Calculated properties

Cd2ZnCl6 [P-3m1], +4.5% uniaxial strain along [11-20] by PBE+D3(BJ) → theoretical minimum vertical band gap 3.518 eV
Mg<sub>2</sub>Gd<sub>3</sub>Tl<sub>2</sub> [#194] by PBE+U → maximum local spin moment 7.040 μ_B
Au3Zn [Pm-3m] by DFT-PBE → lowest optical phonon frequency at Γ (imaginary shown as negative) 63.32 cm⁻¹
SrPbF4 [P4/mmm] by PW91 → E<sub>form</sub> -3.17 eV atom⁻¹
wurtzite GaAs [#186] by DFT (LDA) → theoretical band gap E<sub>g</sub> 0.51 eV [expt.: GaAs (phase not stated): band gap 1.42 eV (298 K, direct, high purity)]
HSnPO<sub>3</sub>, atomically thin sheet by DFT (LDA) → valence band maximum below the vacuum level 6.28 eV
WSnSe<sub>4</sub> [#187] by rev-vdW-DF2 → cell volume per atom 23.1 A^3/atom
ordered Hf<sub>0.25</sub>Ti<sub>0.75</sub>O<sub>2</sub> [#12], +3% axial strain along [010] at fixed cross-section by DFT-PBEsol → nearest-neighbor distance averaged over all atoms 1.986 angstrom, shortest Hf–X distance (X in the first shell) 2.068 angstrom, maximum first-shell bond length around hafnium 2.083 angstrom
In<sub>3</sub>Ga<sub>2</sub>AlP<sub>6</sub> [#5] by AM05 → electron effective mass m* 0.11 mₑ
W<sub>2</sub>MoN<sub>3</sub> [#38], -3% (010) biaxial strain by DFT-PBE → maximum first-shell bond length around nitrogen 2.181 angstrom, strain perpendicular to the (010) plane 2.354 %
SrMn<sub>2</sub>BiO<sub>6</sub> [#107] by hybrid DFT (HSE06) → magnetization M 0.70 μB/atom
β-Nb<sub>2</sub>N [#162] by DFT-PBE (remark: doubtful) → density of states within about 0.2 eV of the Fermi energy 0.401 states/eV per atom
AlScTa<sub>2</sub>O<sub>8</sub> [#82] by MACE-MPA-0 (machine-learned potential) → C11 361.4 GPa, C12 221.8 GPa, C13 96.04 GPa, C33 215.1 GPa, C44 -17.45 GPa
Ni<sub>3</sub>Cu<sub>3</sub>Al<sub>2</sub> [#115], -1.5% (110) biaxial strain by EAM (force field) → cell volume per atom 12.5 A^3/atom
InS [#225] by PET-MAD-S 1.6 (machine-learned potential) → arithmetic mean of the Voigt and Reuss shear moduli 24.60 GPa, Young's modulus (Voigt–Reuss–Hill average) 64.00 GPa, C11 96.98 GPa, C12 31.81 GPa, C44 20.36 GPa, Poisson's ratio (Voigt–Reuss–Hill average) 0.301
Bi<sub>2</sub>MnFeO<sub>6</sub> [#146], +2% (0001) biaxial strain by MACE-MPA-0 (machine-learned potential) → cell volume per atom 13.0 A^3/atom
cinnabar HgTe by optB88-vdW → cell volume per atom 33.1 A^3/atom [expt.: HgTe (F-43m): volume 33.70 Å³/atom (diffraction)]
ScInGa2O6 [R3], +0.75% biaxial strain in the (0001) plane by PBE0 → theoretical band gap E<sub>g</sub> 5.10 eV
ordered Zr<sub>1.5</sub>Ti<sub>1.5</sub>InC [#99] by SevenNet-l3i5 (machine-learned potential) → E<sub>form</sub> -0.57 eV atom⁻¹
Mg2Te3O8 [C2/c] by DFT (r2SCAN) → electron effective mass m* 2.53 mₑ
Si<sub>2</sub>CO<sub>6</sub> [#5] by DFT (LDA) → shortest O–X distance (X in the first shell) 1.377 angstrom, maximum first-shell bond length around oxygen 1.609 angstrom
ScSbSe<sub>2</sub>Te [#160] by r2SCAN+D3(BJ) (remark: without LO-TO splitting) → highest phonon wavenumber at q = 0 (without LO–TO splitting) 259 cm⁻¹
Si<sub>2</sub>CGe [#115] by rev-vdW-DF2 → E<sub>form</sub> 0.31 eV atom⁻¹
TiNbN2 [P4/mmm], -1.5% biaxial strain in the (001) plane by DFT-PBEsol → cell volume per atom 9.9 A^3/atom